Computed values

## La2GaAlO6 (space group I4/m), (100) surface, 8.1 Å film
revPBE+D3(BJ) results
ionisation energy: 6.01 eV

## tetragonal strontium hafnate (100) (space group I4/mcm, tetragonal), 11.4 Å thin film
PBEsol results
ionisation energy: 6.10 eV

## CdI2, Ga substituting for Cd in a sheet, 1 in 12
rSCAN results
ionisation energy: 5.64 eV

## antifluorite magnesium germanide (111) (space group Fm-3m, cubic), 7.3 Å thin film
SCAN results
ionisation energy: 3.44 eV

## alpha-lithium aluminum oxide (11-20), 8.5 Å thin film
PBEsol results
ionisation energy: 5.93 eV

## rhombohedral GeCrTe3 (space group R-3, rhombohedral), nanosheet, thickness 1 layer
LDA results
ionisation energy: 5.14 eV

## beta-NaFeO2-type magnesium silicon nitride (010), 16.2 Å thin film
vdW-DF2 results
ionisation energy: 5.64 eV

## magnesium oxide (MgO), slab model of the (001) surface, ~8 Å thick, outermost Mg replaced by Zn
PBE results
ionisation energy: 4.93 eV

## Sn2PtSSe5 (space group Cm), sheet, 1 layer
r2SCAN results
remark: doubtful
ionisation energy: 6.34 eV

## rhombohedral MgHgSeTe (11-20) (space group R3m, rhombohedral), 11.1 Å thin film
PBE results
ionisation energy: 5.36 eV

## trigonal WSSe (space group P-3m1, trigonal), nanosheet, 2L
WC results
ionisation energy: 5.64 eV

## Bi2Sb4Se6Te3, sheet
PBE results
ionisation energy: 5.59 eV

## monoclinic InGaO3 (space group C2/m), (100) surface, 6.3 Å film
PBE results
ionisation energy: 6.69 eV

## fluorite CdF2 (space group Fm-3m), (111) surface, 12.5 Å film
WC results
ionisation energy: 8.19 eV
measured: CdF2 (Fm-3m): ionisation energy 11.7 eV (photoemission threshold, UPS)

## rhombohedral ordered Rb0.5K0.5Cl (11-20) (space group R-3m, rhombohedral), 9.0 Å thin film
PBEsol results
ionisation energy: 5.76 eV

## Ag4TiS4 (space group I-42m), (100) surface, 11.8 Å film
HSE03 results
ionisation energy: 6.07 eV

## orthorhombic TaPtSi2 (100) (space group Pmn2_1, orthorhombic), 7.0 Å thin film
PBE results
ionisation energy: 4.56 eV

## silver chloride (AgCl), slab model of the (001) surface, ~11 Å thick
HSE06 results
ionisation energy: 6.40 eV

## alpha-tin monoxide (space group P4/nmm, tetragonal), nanosheet, 3L
LDA results
ionisation energy: 4.55 eV
measured: SnO (P4/nmm): ionisation energy 4.65 eV (film, p-type, measured in air, photoelectron spectroscopy in air)

## cubic Ca2OsH6 (111) (space group Fm-3m, cubic), 12.4 Å thin film
PBE0@PBE results
ionisation energy: 5.10 eV

## wurtzite-derived zinc silicon nitride (100), 10.5 Å thin film
LDA results
ionisation energy: 5.60 eV

## orthorhombic ordered AlP0.6As0.4 (100) (space group Imm2, orthorhombic), 3.9 Å thin film
PBE+D3(BJ) results
ionisation energy: 5.75 eV

## rhombohedral lead(II) bromide (PbBr2) (space group R-3m, rhombohedral), nanosheet, 3L
rVV10 results
ionisation energy: 6.96 eV

## monoclinic In2AlP3 (010) (space group Cc, monoclinic), 3.5 Å thin film
LDA results
ionisation energy: 5.71 eV

## GeS (space group R3m), (11-20) surface, 22.6 Å film
BLYP results
ionisation energy: 4.35 eV
measured: GeS (orthorhombic (GeS-type, Pnma)): ionisation energy 5.7 eV (photoemission)

## GeTiO3, Al substituting for Ge in a sheet, 1 in 6
LDA results
remark: doubtful
ionisation energy: 4.60 eV

## tetragonal lanthanum copper oxyselenide (LaCuOSe) (space group P4/nmm, tetragonal), (100)-oriented surface, 6.1 Å thin film
PBEsol results
ionisation energy: 3.33 eV

## rhombohedral boron nitride, nanosheet, thickness 1 layer
HSE06@PBE results
ionisation energy: 6.64 eV

## zinc-blende InSb (space group F-43m), (110) surface, 6.8 Å film
LDA results
ionisation energy: 4.77 eV
measured: ionisation energy 4.77 eV (single crystal, (110) face, photoelectric threshold)

## monoclinic MoSeTe (space group Cm, monoclinic), nanosheet, 2L
vdW-DF-C09 results
remark: doubtful
ionisation energy: 4.99 eV

## monoclinic zinc tungstate (ZnWO4) (space group P2/c, monoclinic), (001)-oriented surface, 7.5 Å thin film
PBE results
ionisation energy: 7.53 eV

## geikielite (magnesium titanate), (0001)-oriented surface, 13.9 Å thin film
PBEsol results
ionisation energy: 5.93 eV